formula	space group	theory	remark	ΔEf [eV atom⁻¹]	measured
BaCd4La	F-43m	DFT-PBE	doubtful: it includes the strain energy of another functional's geometry	-0.32	-
Cs2Pb2Cl3I3	Pmm2	PET-OMAD-S+D3(BJ) (machine-learned potential)	-	-1.41	-
Ag6GaSb	P-6m2	r2SCAN+SOC	doubtful: it includes the strain energy of another functional's geometry	0.06	-
Ba2TiSnO6	P4/mmm	DFT-PBE	-	-2.63	-
Ta3Mo2CrN6	P3m1	DFT-PBE	doubtful: it includes the strain energy of another functional's geometry	-0.64	-
Ni3Au3Sn2	R-3m	DFT-r2SCAN	-	0.00	-
TaVS5	I4mm	SevenNet-l3i5 (machine-learned potential)	-	-0.35	-
GaSbSe2Te	R3m	MACE-MPA-0+D3(BJ) (machine-learned potential)	-	-0.31	-
HfNbSe4	P-4m2	DFT-PBE	-	-0.71	-
NbAl5	P6322	AM05	-	-0.21	-
Zn4ZrP2Bi2	P4/mmm	DFT-PBEsol	-	-0.08	-
Ag3Cu2NiPb2	Amm2	DFT-r2SCAN	doubtful: it includes the strain energy of another functional's geometry	0.21	-
Ti3MoSi4	Pm	PET-OMat-S (machine-learned potential)	-	-0.65	-
Ta2Sn	P63/mmc	DFT-PBE	-	0.20	-
Mg2ZrGeN4	Cm	MACE-MPA-0 (machine-learned potential)	-	-0.58	-
TiN	I4/mmm	DFT-PBE	doubtful: it includes the strain energy of another functional's geometry	-1.35	TiN (Fm-3m): formation enthalpy = -338.1 kJ/mol (298 K)